La1 Mn2 N1 Si2 (Cmmm)
functional: HSE06
maximum local spin moment: 3.074 Bohr magnetons

Au2SnBi (P3m1), on the lattice of Cu2SnBi
functional: PBEsol
density of states N(E) averaged over approximately E_F ± 0.4 eV: 0.338 states/eV per atom

CaGeO3 wollastonite (P-1), +2.4% biaxial strain in the (001) plane
functional: PBEsol
average volume per atom: 14.9 Å^3/atom
lab value: unstrained CaGeO3 (P-1): volume 14.31 Å³/atom (diffraction)

Bi2 S3 (R-3m), at 2 GPa
functional: PBEsol
density of states N(E) averaged over approximately E_F ± 0.2 eV: 0.258 states/eV per atom

Au3 Nb1 Zn2 (P4/mmm)
functional: PBEsol
heat of formation: -0.21 eV/atom

As3 Ga1 In2 (Immm)
functional: r2SCAN
lattice parameter a: 3.925 angstrom
b: 5.595 angstrom
length of lattice vector c: 11.84 angstrom
ρ: 6.694 g cm⁻³
mean nearest-neighbor separation: 2.746 angstrom

Al2 Mg3 Se6 (R3)
functional: PET-OMAD-S (machine-learned potential)
average volume per atom: 26.0 Å^3/atom

Ag2 Ge2 U1 (I4/mmm)
functional: r²SCAN+SOC
net spin moment: 0.56 μ_B/atom

Te3 Ti1 (P21/m)
functional: optB88-vdW
remark: doubtful: it includes the strain energy of another functional's geometry
heat of formation: -0.46 eV/atom

Fe3 V1 (Pm-3m)
functional: LDA
density of states N(E) averaged over approximately E_F ± 0.2 eV: 1.080 states/eV per atom
mean magnitude of the group velocity on the Fermi surface: 3.499 10⁵ m/s
spin polarization near the Fermi level: -22.88 %
Hill shear modulus: 136.4 GPa
aggregate Young's modulus Y (VRH): 355.7 GPa
single-crystal elastic constant C11: 404.1 GPa

Al2 La1 Li1 Pt2 (P-3m1)
functional: LAK
density of states N(E) averaged over approximately E_F ± 0.2 eV: 0.607 states/eV per atom

Zr3TeSeS4, sheet
functional: LDA
electron affinity (EA): 5.41 eV

Al8 Co1 Ni2 (P-1)
functional: PBEsol
remark: doubtful: it relaxed to a cell whose proportions differ from the given one's by over 8%
average volume per atom: 14.8 Å^3/atom

SrSnSe2 (Pmc21)
functional: r2SCAN
average volume per atom: 30.2 Å^3/atom

Nb2Co2SiGe (P-4m2), +1.2% uniaxial strain along [001]
functional: SCAN
calculated direct band gap: 1.605 eV

Li6PO5I (F-43m), +3% biaxial strain in the (001) plane, other dimensions held
functional: PBEsol
effective mass of electrons: 0.50 m_e